Calculated properties

Task: estimate the DFT-HSE06 result for crednerite (CuMnO$_{2}$) (strained +3.6% in shear between [001] and [010]) (remark: not the ground state).
Answer: net magnetic moment μ 1.00 Bohr magnetons per atom

Task: estimate the revPBE+D3(BJ) result for cubic Ba$_{2}$PSbS$_{6}$ [Fm$\bar{3}$m].
Answer: density of states within about 0.2 eV of the Fermi energy 0.456 states/eV per atom

Task: estimate the rVV10 result for NaCl-type SnS.
Answer: ρ 4.899 g/cm^3, mean nearest-neighbour (NN) spacing 2.945 Å, unit-cell parameter a 5.891 Å and minimum pair distance r$_{min}$ around Sn sites 2.945 Å
In experiments on SnS (Fm-3m), a = 5.8 Å (NaCl type, 298 K). In experiments on SnS (Pnma), the density is 5.08 g/cm³ (288 to 298 K).

Task: estimate the DFT (LDA) result for cubic ZnIr [Pm$\bar{3}$m].
Answer: average volume per atom 13.0 Å^3/atom

Task: estimate the DFT-PBEsol result for Y2InGaO6 [P-6m2].
Answer: formation energy per atom -2.73 eV/atom

Q: What does DFT (LDA) give for tetragonal Sr$_{2}$BiNbO$_{6}$ [I4/m]?
A: The orientationally averaged effective hole mass (harmonic average) is 0.433 mₑ.

Q: What does DFT-PBEsol give for trigonal Cs$_{4}$Au$_{6}$S$_{5}$ [P31m] (+1% [0001] uniaxial strain)?
A: The unit-cell parameter a is 10.21 Å, the unit cell dimension c is 5.377 Å, the ρ is 6.415 g/cm^3, the mean nearest-neighbour (NN) spacing is 2.621 Å, the shortest S nearest-neighbour distance is 2.298 Å and the longest S bond length in the first coordination shell is 2.305 Å.
As measured, unstrained Cs4Au6S5 (P31m) has a = 10.243, c = 5.29 Å (diffraction).

Task: estimate the PET-OMat-S+D3(BJ) (machine-learned potential) result for CsHgBr3 [P63/mmc].
Answer: average volume per atom 35.5 Å^3/atom
In the lab, CsHgBr3 (P32) shows a volume of 37.04 Å³/atom (296 K, diffraction).

Q: What does DFT-PBEsol give for orthorhombic In$_{4}$As$_{3}$Sb [Amm2]?
A: The average volume per atom is 29.8 Å^3/atom.

Task: estimate the LAK result for Ge5Si3 [R3m] (+2.25% uniaxial strain along [0001], other dimensions held).
Answer: orientationally averaged effective hole mass (harmonic average) 0.131 mₑ

Q: What does DFT (LDA) give for rhombohedral WTi$_{4}$C$_{5}$ [R$\bar{3}$m] (remark: doubtful: it includes the strain energy of another functional's geometry)?
A: The formation energy per atom is -0.80 eV/atom.

Q: What does DFT-PBEsol give for monoclinic H$_{2}$CdO$_{2}$ (-2% [100] uniaxial strain) (remark: doubtful)?
A: The shortest O nearest-neighbour distance is 0.987 Å.